formula	space group	method	result	expt.
Na2Be(CO3)2	#5	PBE0	computed bandgap energy 6.97 eV	-
Ca2FeWO6	#2	r²SCAN+U	formation energy from the elements -2.62 eV/atom	-
SrTiGeO5	#15	DFT-r2SCAN	highest Γ-point phonon frequency without LO–TO splitting 867 cm-1	-
CuFe2O4	Cm	DFT-r2SCAN	net magnetization 0.71 Bohr magnetons per atom	CuFe2O4 (spinel): saturation moment per atom 0.186 μB
Li3Sr3Fe4N6	#1	DFT-PBE	largest local moment 1.78 Bohr magnetons; saturation magnetisation μ_0M_s 0.01 T; spin polarization ratio at the Fermi energy (absolute value) 10 %	-
KOH·2H2O	#99	PBEsol, quasi-harmonic to first order	αL (directional mean, 300 K, PBEsol) 46.3 ppm/K; PBEsol Grüneisen parameter γ at room temperature 0.90; (∂P/∂T)_V at room temperature from PBEsol 2.07 MPa/K	-
YSeCl	#62	r²SCAN+D3	atomic volume 22.0 Å³ per atom	-
LaCoPd4	#123	DFT-PBE	net magnetization 0.00 Bohr magnetons per atom	-
K2PtTe2	#71	rev-vdW-DF2	atomic volume 32.0 Å³ per atom	-
K2TeBr2F4	#139	DFT-r2SCAN	formation energy from the elements -2.13 eV/atom	-
Y2MnSbO7	#74	r²SCAN+U	computed bandgap energy 0.65 eV	-
MgNi2Si2	#139	DFT-r2SCAN	formation energy from the elements -0.40 eV/atom	-
rhombohedral double perovskite La2NiMnO6	-	r²SCAN+U fit to orders, mean field	mean-field TC from exchange constants fitted to the energies of magnetic configurations 381 K	-
Ag2HgBr4	#82	r²SCAN+rVV10	formation energy from the elements -0.43 eV/atom	-
Sr2CaTeO6	#225	r²SCANh	net magnetization 0.00 Bohr magnetons per atom	-
RbNi3O6	#63	r²SCAN+rVV10	density ρ 4.37 g/cm³; formation energy with respect to competing phases -20 meV atom⁻¹; cohesive energy 4.49 eV/atom	-
MnTiF6	Fm-3m	DFT-r2SCAN	largest local moment 4.21 Bohr magnetons; saturation magnetisation μ_0M_s 0.00 T; energy advantage of parallel spin alignment over the best alternative arrangement -4 meV per magnetic atom	-
CrP2O7	#4	r²SCAN+rVV10	largest local moment 1.71 Bohr magnetons; saturation magnetisation μ_0M_s 0.19 T; energy advantage of parallel spin alignment over the best alternative arrangement 5.6 meV per magnetic atom	-
Cu2ZnO3	#119	DFT-r2SCAN	computed direct band gap 1.09 eV	-
CsPbSb	P63mc	r²SCAN+rVV10	formation energy from the elements -0.44 eV/atom	-
TlCu4S3	#123	r²SCAN+rVV10	atomic volume 17.1 Å³ per atom	-
Y3TiSb5	#193	r²SCAN+rVV10	formation energy from the elements -1.00 eV/atom	-
TiNb2Br7	#139	r²SCAN+D4	atomic volume 28.3 Å³ per atom	-
Ba7O4I6	#12	DFT-HSE06	computed bandgap energy 2.68 eV	-
NaPd2AlO6	#5	r²SCAN+rVV10	shear modulus of elasticity 44 GPa; Young modulus 109 GPa	-
TlSr2O3Cl	#187	DFT-r2SCAN	net magnetization 0.00 Bohr magnetons per atom	-
Ti5Sn3	#193	PBEsol+DMFT at 600 K with a fixed double counting, paramagnetic	DMFT gap in the paramagnetic phase 0.0 eV; DMFT mass renormalization 1.3; DMFT Sommerfeld coefficient Cel/T per formula unit 22.6 mJ/(mol K²); max. local √⟨m_z²⟩ (DMFT) 1.70 Bohr magnetons; largest long-lived local moment along one axis in paramagnetic DMFT 0.2 Bohr magnetons	-
SrBiO2Cl	Cmcm	HSE06+D3	computed direct band gap 4.72 eV; computed band gap with SOC 4.34 eV; density ρ 6.37 g/cm³; formation energy with respect to competing phases -57 meV atom⁻¹	band gap 3.5 eV (powder)
Rh4PtGa12	#38	DFT-r2SCAN	density ρ 8.38 g/cm³; formation energy with respect to competing phases 49 meV atom⁻¹; cohesive energy 4.10 eV/atom; density of states at the Fermi level 0.18 per eV per atom	-
Hf3O4F4	#65	DFT-r2SCAN	formation energy from the elements -3.90 eV/atom	-
Y4Fe3O12	#5	r²SCAN+U	net magnetization 0.11 Bohr magnetons per atom	-
Cs2CrS2	#72	DFT-PBE	atomic volume 33.2 Å³ per atom	-